First-principles data

Cs2CdCl2Br2 (space group I4/mmm)
functional: r²SCAN+D3(BJ)-ATM
remark: doubtful
hole conductivity effective mass (directional harmonic mean): 2.887 m_0

orthorhombic Al3BP4 (space group #38)
functional: PBEsol
remark: without LO-TO splitting
highest-frequency Γ mode without LO–TO splitting: 598 1/cm

Cu2GaGe3 (space group P-4m2)
functional: PBEsol
D(E) averaged from about 0.2 eV below to about 0.2 eV above EF: 0.269 states/eV per atom
direction-averaged Drude plasma frequency: 7.496 eV
in-plane Drude plasma frequency: 7.424 eV
c-axis unscreened plasma energy: 7.640 eV
ρ × λ (directional average): 9.136 10⁻¹⁶ Ω m²
ρ0λ within the basal plane: 9.051 10⁻¹⁶ Ω m²

trigonal TlGeSbCl6 (space group #149)
functional: WC
formation energy from the elements: -0.89 eV atom⁻¹

Hf3Te2 (space group I4/mmm), +4.5% uniaxial strain along [100]
functional: HSE06+D3(BJ)
volume per atom: 23.1 Å³/atom

HfSi2 (space group P6222), on the lattice of VSi2
functional: HSE06
lowest q = 0 optical phonon frequency ν_opt (minus sign if imaginary): 109.7 1/cm

GeSi3C3Sn (space group Cm), +0.5% biaxial strain in the (010) plane
functional: PBEsol
energy difference ΔE with respect to the unstrained lattice: 0.659 meV per atom
mean biaxial stress (tension positive): 1.627 GPa

Ta9Sn2Pb (space group C2/m), -3.6% biaxial strain in the (100) plane
functional: PBEsol
remark: doubtful
mean nearest-neighbour distance: 2.901 Å

tetragonal YCo2Ge2 (space group #139)
functional: r2SCAN
phonon-limited basal-plane resistivity at room temperature: 22.53 μΩ cm
ρph(300 K) along c: 9.237 μΩ cm
λe-ph: 0.183
conduction-electron mean free path at room temperature: 10.75 nm

AlSiCN (space group P3m1), -2.4% uniaxial strain along [11-20], other dimensions held
functional: r2SCAN
mean nearest-neighbour distance: 1.833 Å
shortest Al–X distance (X in the first shell): 1.879 Å
d_max from Al to its first coordination shell: 1.990 Å

tetragonal MgZn2O3 (space group #139), -1.6% biaxial strain in the (001) plane
functional: PET-MAD-S 1.6 (machine-learned potential)
isotropic average of the lattice thermal conductivity tensor at room temperature: 14.43 W/mK
phonon thermal conductivity perpendicular to the c-axis at room temperature: 16.52 W/mK
mean phonon thermal conductivity κph at room temperature, excluding phonon-isotope scattering: 14.78 W/mK

tetragonal In2Al2PSb3 (space group #115)
functional: PET-OMAD-S (machine-learned potential)
lowest q = 0 optical phonon frequency ν_opt (minus sign if imaginary): 46.81 1/cm

NiFe3 (space group Pmmm)
functional: PBEsol
remark: doubtful
lowest q = 0 optical phonon frequency ν_opt (minus sign if imaginary): 153.8 1/cm

trigonal VNb3C2N2 (space group #156)
functional: SevenNet-0 (machine-learned potential)
lowest q = 0 optical phonon frequency ν_opt (minus sign if imaginary): 65.48 1/cm

monoclinic Sc6AlGaSi4 (space group #12)
functional: LDA
D(E) averaged from about 0.4 eV below to about 0.4 eV above EF: 0.578 states/eV per atom

NiAs-type NbS (space group P63/mmc), +2% uniaxial strain along [1-100]
functional: r2SCAN
D(E) averaged from about 0.2 eV below to about 0.2 eV above EF: 0.642 states/eV per atom
mean Fermi velocity ⟨vF⟩: 5.398 10⁵ m/s
energy difference ΔE with respect to the unstrained lattice: 2.944 meV per atom
uniaxial stress (tension positive): 3.452 GPa

β-AuSe, +1% uniaxial strain along [001]
functional: HSE06+D3(BJ)
volume per atom: 22.2 Å³/atom
experiment: unstrained AuSe (C2/m): volume = 23.02 Å³/atom (diffraction)

monoclinic NiAgCu2 (space group #10)
functional: PET-OMat-S (machine-learned potential)
formation energy from the elements: 0.14 eV atom⁻¹

Ru (space group R-3m)
functional: r²SCAN+SOC
theoretical electronic band gap: 0.00 eV
experiment: Ru (P63/mmc): band gap = 0 eV (a metal, no gap)

triclinic Ba2Sb3AsBi2 (space group #1)
functional: PBEsol
Γ-point frequency of the computational cell's topmost phonon branch: 180.9 1/cm
mixing energy relative to BaAs2Bi and BaSb2Bi in the C2/m structure: 5.059 meV per atom

trigonal AuGeBi (space group #156)
functional: HSE06
θD from elastic constants: 124.0 K

tetragonal Mg2Zr2Ga (space group #139)
functional: r²SCAN+rVV10+SOC
formation energy from the elements: -0.25 eV atom⁻¹

orthorhombic ZrSi2C3 (space group #44)
functional: HSE06
volume per atom: 12.1 Å³/atom

hexagonal Fe3PbSn2 (space group #191)
functional: HSE06
remark: not the ground state; doubtful
bulk modulus K: 73 GPa

Zn2Cd3S3Te2 (space group C2)
functional: PBEsol
bulk modulus K: 56 GPa

Sr2HfS4 (space group I4/mmm)
functional: PET-OMat-S (machine-learned potential)
remark: without LO-TO splitting
highest-frequency Γ mode without LO–TO splitting: 375 1/cm

hexagonal Mg3HgO4 (space group #187)
functional: SevenNet-0 (machine-learned potential)
c44: 51.13 GPa
Poisson's ratio from the Hill-averaged bulk and shear moduli: 0.380

rhombohedral Na2SnGeCl6 (space group #146)
functional: r2SCAN
volume per atom: 30.2 Å³/atom

orthorhombic Al2NP (space group #31)
functional: rev-vdW-DF2
theoretical smallest direct gap: 0.277 eV

tetragonal SrNi2Si2N (space group #139)
functional: r2SCAN
formation energy from the elements: -0.83 eV atom⁻¹

Mg2RhAlIn2 (space group C2/m)
functional: PET-MAD-S 1.6 (machine-learned potential)
bulk modulus K: 84 GPa

SrMgAsI (space group R-3m)
functional: PET-OMat-S+D3(BJ) (machine-learned potential)
volume per atom: 31.2 Å³/atom